Compound; Symmetry; Method; Remark; Result; measured
Co4RhIr3; C2/m, monoclinic; r2SCAN; -; "electron occupation of the 3d subshell per cobalt atom 7.7; occupied Co 3d band centre relative to E_F -2.81 eV; electron occupation of the 4d subshell per rhodium atom 8.2; occupied Rh 4d band centre relative to E_F -3.47 eV; electron occupation of the 5d subshell per iridium atom 8.0; occupied Ir 5d band centre relative to E_F -3.61 eV"; -
RbNiIO6; P312, trigonal; r2SCAN; -; "magnitude of e²qQ/h at the Ni site 6.41 MHz; max. NQR freq. (Ni) 3.21 MHz; V_zz(I) 3.69 ×10²¹ V/m²; η_Q(I) 0.00; magnitude of e²qQ/h at the I site 61.3 MHz; max. NQR freq. (I) 18.4 MHz"; -
ZrFe4Zn8; I4/mmm, tetragonal; r2SCAN; -; resistivity–mean free path product along the worst axis 16.8 ×10⁻¹⁶ Ω m²; -
ZrCo2B2; I4/mmm, tetragonal; r2SCAN; -; "V_zz(Zr) -7.26 ×10²¹ V/m²; η_Q(Zr) 0.00; magnitude of e²qQ/h at the Zr site 30.9 MHz; max. NQR freq. (Zr) 9.27 MHz; V_zz(Co) 0.80 ×10²¹ V/m²; η_Q(Co) 0.00"; -
BaSnP; P4/nmm; r2SCAN+rVV10; -; calculated band-gap energy 0.00 eV; -
Fr2NaCmF6; Fm-3m, cubic; r2SCAN shifted to the HSE06 gap; -; "lowest photon energy with direct absorption coefficient α_dir ≥ 10 μm⁻¹ 7.86 eV; absorption coefficient at 589 nm from direct transitions 0.00 per μm; η_max of an ideal 0.5 μm thick solar cell (direct transitions only) 0.0 %"; -
Ge2SiO6; Ibam, orthorhombic; HSE06; -; calculated band-gap energy 5.90 eV; -
NaLaOsH6; F-43m, cubic; r2SCAN; -; "convex hull distance ΔE_hull 0.0 meV/atom; cohesive energy per atom 3.61 eV/atom; crystal density 6.05 g/cm³; formation energy per atom including spin-orbit coupling -0.591 eV/atom"; -
NdPuSbI2; P3m1; r2SCAN+rVV10; 4f levels left out; calculated band-gap energy 0.00 eV; -
strontium gallium tantalate (Sr2GaTaO6); C2/m, monoclinic; r2SCAN; -; cell volume per atom 12.3 A^3/atom; Sr2GaTaO6 (I4/m): volume 12.27 Å³/atom (298 K, diffraction)
SrCaZnSbAs; Cmc21, orthorhombic; r2SCAN+rVV10; -; "shortest Zn–As bond length 2.57 Å; shortest Zn–Sb bond length 2.83 Å; shortest Ca–As bond length 2.94 Å; shortest Sr–As bond length 3.03 Å"; -
Y3AgGeS7; P63, hexagonal; r2SCAN; -; "calculated volume deformation potential of the minimum direct band gap 0.19 eV; bulk modulus (K) 67.0 GPa"; -